HISS gives ordered CrS1.5Se0.5 (P3m1) a calculated maximum bandgap in the neighbourhood of the Fermi energy of 0.362 eV and a calculated occupied-unoccupied gap of 0.362 eV.
HSE predicts that a neutral Sr vacancy (V_Sr) in strontium silver zirconium sulfide (Sr2Ag2ZrS5) (C2/m) (30-atom cell) has a calculated maximum bandgap in the neighbourhood of the Fermi energy of 1.175 eV and a calculated occupied-unoccupied gap of 0.211 eV.
LDA gives Si substituting for Ga (site 1 of 5) in Ga5Al3P3As5 (P3m1) (1 in 15) (remark: doubtful) a calculated maximum bandgap in the neighbourhood of the Fermi energy of 0.356 eV.
r²SCAN gives a neutral I vacancy (V_I) in LiH2SeI (Pmma) (40-atom cell) a calculated maximum bandgap in the neighbourhood of the Fermi energy of 2.133 eV and a calculated occupied-unoccupied gap of 0.805 eV.
LDA predicts that Ga incorporated on the Hg sublattice (Ga_Hg) (4-fold site) in Cs2H2Hg3OI8 (P1) (1 in 6) has a calculated maximum bandgap in the neighbourhood of the Fermi energy of 1.529 eV and a calculated occupied-unoccupied gap of 0.000 eV.
r²SCAN gives a neutral O vacancy (V_O) (5-fold site) in magnesium lanthanum titanium oxide (MgLa2TiO6) (C2/m) (30-atom cell) a calculated maximum bandgap in the neighbourhood of the Fermi energy of 2.818 eV and a calculated occupied-unoccupied gap of 0.563 eV.
B3LYP predicts that Mn incorporated on the W sublattice (Mn_W) in scheelite strontium tungstate (I41/a) (1 in 8) has a calculated maximum bandgap in the neighbourhood of the Fermi energy of 2.473 eV, a calculated occupied-unoccupied gap of 2.473 eV, a total spin magnetic moment of the cell of 1 μ_B and a maximum atom-resolved spin moment of 0.815 μ_B.
Experimentally, Lu2Si2O7 (C2/m) has an optical gap of 7.15 eV (10 K, exciton peak in synchrotron VUV luminescence excitation). HSE gives lutetium pyrosilicate (Lu2Si2O7) (P21/m) a calculated maximum bandgap in the neighbourhood of the Fermi energy of 6.840 eV and a calculated occupied-unoccupied gap of 6.840 eV.
r2SCAN+D4 predicts that CsRb2Ag3As2 (R-3m) has a calculated maximum bandgap in the neighbourhood of the Fermi energy of 1.572 eV and a calculated occupied-unoccupied gap of 1.572 eV.
B3LYP gives a neutral S-on-Se antisite (site 2 of 5) in Mo4S2Se5Te (P3m1) (36-atom cell) a calculated maximum bandgap in the neighbourhood of the Fermi energy of 0.849 eV and a calculated occupied-unoccupied gap of 0.849 eV.
HSE gives Cd3STe2 (Imm2) a calculated maximum bandgap in the neighbourhood of the Fermi energy of 1.373 eV and a calculated occupied-unoccupied gap of 1.373 eV.
As measured, LaNbO4 (C2/c) has an optical gap of 4.35 eV (from a fit that allows for excitons, at an unstated temperature, by diffuse reflectance, on a powder). r2SCAN+rVV10 predicts that Zn incorporated on the Nb sublattice (Zn_Nb) in fergusonite lanthanum niobate (C2/c) (1 in 4) has a calculated maximum bandgap in the neighbourhood of the Fermi energy of 2.832 eV and a calculated occupied-unoccupied gap of 0.124 eV.
In experiments on Si0.5Ge0.5 (alloy, amorphous), the optical gap is 1.45 eV (film, hydrogenated a-Si,Ge:H, about 50 at.% Ge, glow discharge, Tauc plot). HSE12s gives zinc-blende Si0.5Ge0.5 a calculated maximum bandgap in the neighbourhood of the Fermi energy of 1.163 eV and a calculated occupied-unoccupied gap of 1.163 eV.
HSE gives MgZn2Se2Te (P3m1) a calculated maximum bandgap in the neighbourhood of the Fermi energy of 1.396 eV and a calculated occupied-unoccupied gap of 1.396 eV.
Measurements on In0.5Ga0.5P (alloy, F-43m) find a band gap of 1.9 eV (295 K). HSE gives ordered In0.5Ga0.5P (P-4m2) a calculated maximum bandgap in the neighbourhood of the Fermi energy of 1.811 eV and a calculated occupied-unoccupied gap of 1.811 eV.
SCAN gives aluminum tetraoxycarbide (Al4CO4) (Cmc21) a calculated maximum bandgap in the neighbourhood of the Fermi energy of 4.323 eV and a calculated occupied-unoccupied gap of 4.323 eV.
r²SCAN gives a neutral Cl vacancy (V_Cl) in potassium lithium copper chloride (KLiCu2Cl4) (I222) (32-atom cell) a calculated maximum bandgap in the neighbourhood of the Fermi energy of 0.816 eV and a calculated occupied-unoccupied gap of 0.712 eV.
HSE12 predicts that Zr incorporated on the K sublattice (Zr_K) in potassium niobate (KNbO3) (Pm) (1 in 6) has a calculated maximum bandgap in the neighbourhood of the Fermi energy of 3.835 eV and a calculated occupied-unoccupied gap of 0.000 eV.
HSE predicts that As incorporated on the N sublattice (As_N) (site 1 of 4) in yttrium scandium nitride (Y3Sc5N8) (C2/m) (1 in 16) has a calculated maximum bandgap in the neighbourhood of the Fermi energy of 0.665 eV and a calculated occupied-unoccupied gap of 0.665 eV.
M05-2X gives magnesium cadmium zinc sulfide (MgCdZnS3) (C2) a calculated maximum bandgap in the neighbourhood of the Fermi energy of 5.206 eV and a calculated occupied-unoccupied gap of 5.206 eV.
HSE gives a neutral Se vacancy (4-fold site) in a sheet of HfSe3 (32-atom cell) a calculated maximum bandgap in the neighbourhood of the Fermi energy of 0.628 eV and a calculated occupied-unoccupied gap of 0.000 eV.
TPSS gives As incorporated on the Te sublattice (As_Te) (site 5 of 5) in Ge2Sb4Se3Te5 (Cm) (1 in 15) a calculated maximum bandgap in the neighbourhood of the Fermi energy of 0.299 eV and a calculated occupied-unoccupied gap of 0.000 eV.
LDA gives intermetallic LiSrBi (P4/nmm) a calculated maximum bandgap in the neighbourhood of the Fermi energy of 0.628 eV and a calculated occupied-unoccupied gap of 0.628 eV.
r²SCAN gives As incorporated on the Se sublattice (As_Se) (site 2 of 2) in Pb7S3Se2Te2 (P1) (1 in 4) a calculated maximum bandgap in the neighbourhood of the Fermi energy of 0.566 eV and a calculated occupied-unoccupied gap of 0.000 eV.